First-principles data

PBEsol gives a neutral Ta antisite on the Si site (next to 1 Nb, 5 Si, 1 Ta and 3 W) in TaNbWSi6 (space group Fmm2) (27-atom supercell) a density of states within about 0.4 eV of the Fermi level of 0.313 states/eV per atom.
BEEF-vdW predicts that a neutral Mn vacancy (site 2 of 2) in MgMn2P2O8F2 (space group P1) (30-atom supercell) has a net spin moment of the cell of 9 μB and a largest spin moment on one atom of 2.805 μB.
PBEsol gives a neutral Ag-on-Pt antisite (site 4 of 4) in Y2Pt9Ag (space group P4/mmm) (24-atom cell) a density of states within about 0.4 eV of the Fermi level of 0.729 states/eV per atom.
r²SCAN predicts that substitutional Au on the Zn site in wurtz-kesterite Li2ZnSnS4 (with 12.5% gold) has a theoretical widest gap near the Fermi level of 1.865 eV and a theoretical gap between filled and empty levels of 0.444 eV. As measured, undoped Li2ZnSnS4 (Pc) has a band gap of 2.87 eV (powder, diffuse reflectance).
LDA gives Ta2PdS6 (space group C2/m) a density of states within about 0.4 eV of the Fermi level of 0.146 states/eV per atom.
PBEsol+DMFT predicts that substitutional Pd on the Ni site (next to 2 Au and 10 Ni) in Ni8Au (space group I4/mmm) (with 12.5% palladium) has a largest lasting moment of a d shell in the paramagnet of 0.443 μB and a largest instantaneous moment of a d shell of 1.042 μB.
HSE06 predicts that substitutional S on the Se site (site 3 of 5) in Pb8Sn2Se5Te5 (space group P1) (1 out of 10) has a theoretical widest gap near the Fermi level of 0.772 eV and a theoretical gap between filled and empty levels of 0.772 eV.
LDA gives a sheet of CaPb2Br6 (space group C2/m) (1L) a mean electron effective mass of 0.40 m_e.
PBEsol gives a (110)-oriented surface of chalcopyrite CuBSe2 (5.6-Å-thick slab) an ionization energy of 5.45 eV.
HISS gives a (100)-oriented surface of Ti2Te3 (space group C2/m) (18.0-Å-thick slab) (remark: doubtful: it includes the strain energy of another functional's geometry) a surface energy of 0.02 J/m2.
r²SCAN+SOC gives substitutional W on the Zr site in Zr2NiZn3 (space group P63/mmc) (1 out of 12) a substitution energy of 1.58 eV.
r²SCAN predicts that the (100) surface of AuAl (space group I4/mcm) (13.1 Å film) has a mean distance to the nearest neighbour of 2.531 Å, a distance between the film's outermost nuclei of 10.78 Å and a shortest distance between two atoms of 2.482 Å.